PBE predicts that rock-salt SrTe (Fm-3m) has an average high-frequency dielectric constant of 6.144, a mean long-wavelength refractive index of 2.479 and a birefringence Δn (ne − no) of 0.000. Experiment gives it a refractive index of 2.408 (at 589 nm).
r2SCAN predicts that w-BN (P63mc) has an average high-frequency dielectric constant of 4.461, a mean long-wavelength refractive index of 2.112 and a birefringence Δn (ne − no) of 0.035. In the lab, BN (hexagonal layered (hBN), P63/mmc) shows a size of the birefringence of 0.9 (single crystal, at 250 nm, optically negative, imaging spectroscopic ellipsometry). In the lab, BN (phase not stated) shows an electronic permittivity of 4.5. In the lab, BN (zincblende, F-43m) shows a refractive index of 2.117 (nominally at 540-590 nm).
PBE gives GaF3 (R-3c) an average high-frequency dielectric constant of 2.304, a mean long-wavelength refractive index of 1.518 and a birefringence Δn (ne − no) of 0.009. Experiment gives GaF3 (R-3c) a refractive index of 1.457 (at 589 nm).